First-principles data

| crystal | space group | system | observed | theory | remark | result |
|---|---|---|---|---|---|---|
| CsIO3 | Pmn21 | - | CsIO3 (R3m): band gap = 4.2 eV (powder) | evGW0@r²SCAN | - | calculated direct gap E$_{g}$,dir 4.699 eV; median energy of optical excitations 10.12 eV |
| AgYCaSSe$_{2}$ | Cmcm | - | - | r²SCAN | - | volume per atom 23 Å3/atom |
| 4H-silicon carbide | - | [11$\bar{2}$0] axis strained uniaxially by +2.4% | unstrained SiC (cubic, F-43m): smallest direct gap = 6.0 eV (300 K) | HSE06 | - | calculated direct gap E$_{g}$,dir 4.386 eV |
| Cd$_{2}$PbSe$_{3}$ | Imm2 | - | - | HSE06 | - | calculated electronic band gap 2.3 eV |
| ordered Ge$_{0.5}$Si$_{0.5}$S$_{2}$ | I$\bar{4}$ | - | - | PBEsol | without LO-TO splitting | highest phonon wavenumber at q = 0 (without LO–TO splitting) 522 cm⁻¹ |
| Cd4SSe2Te | Cmmm | - | - | r²SCAN | - | frequency of the lowest Γ-point optical mode (negative values denote imaginary frequencies) -50.66 cm⁻¹ |
| Rh$_{4}$Nb$_{4}$SbP$_{3}$ | P$\bar{4}$3m | - | - | MACE-MPA-0 (machine-learned potential) | - | polycrystalline longitudinal elastic wave velocity v$_{l}$ 5.030 km/s; transverse sound velocity v$_{t}$ of the polycrystalline aggregate 1.367 km/s; elastic Debye temperature θ$_{D}$ 177.6 K |
| Cd$_{2}$LaMg | R$\bar{3}$m | cell parameters taken from MgLaAg$_{2}$ | - | PBEsol | doubtful | bare c-axis plasma frequency ω$_{p}$,c 4.723 eV |